Computed values

Y3Ni2RuGa3 intermetallic [P-62m] by DFT (r2SCAN) -> net magnetic moment μ 0.00 μB per atom
trirutile cobalt antimonate by DFT (PBE) -> maximum local magnetic moment 2.49 μ_B, Js 0.00 T, magnitude of the spin polarization at the Fermi level 0.0 %, ferromagnetic stabilization energy relative to the lowest competing magnetic order -10 meV per magnetic atom; vs lab value: ordered moment 3.3 μB (for Co, give or take 0.2, extrapolated to 0 K, by neutron diffraction)
YMoO4 [P-1] by r²SCANh -> formation energy per atom -2.85 eV atom⁻¹
Mo2O5 (molybdenum pentoxide) [C2/c] by r²SCAN+U -> mean atomic volume 15.4 Å³ per atom
rubidium strontium bromide (RbSrBr3) [Pnma] by DFT (r2SCAN) -> mean atomic volume 38.8 Å³ per atom
zirconium rhodium boride (ZrRh3B2) [P6/mmm] by DFT (r2SCAN) -> formation energy per atom -0.68 eV atom⁻¹
AgInS2 (silver indium sulfide) [R-3m] by DFT (r2SCAN) -> mean atomic volume 19.9 Å³ per atom; vs lab value: volume 19.76 Å³/atom (diffraction)
rhodium iridium oxide (RhIrO4) [P-421m] by DFT (r2SCAN) -> formation energy per atom -0.97 eV atom⁻¹
lithium palladium arsenide (Li7Pd2As3) [P3m1] by DFT (r2SCAN) -> ρ_calc 4.84 g/cm^3, E_compound − E_competing phases 23 meV/atom, cohesive energy per atom 3.03 eV atom⁻¹, N(EF) 0.25 per eV per atom
K2CrCl4 (potassium tetrachlorochromate(II)) [P4/mmm] by r²SCAN+U -> mean atomic volume 30.0 Å³ per atom
beta2-Na2ThF6 by PBE0 -> theoretical band gap Eg 9.81 eV
LiSrF3 [Pm-3m] by DFT (r2SCAN) -> net magnetic moment μ 0.00 μB per atom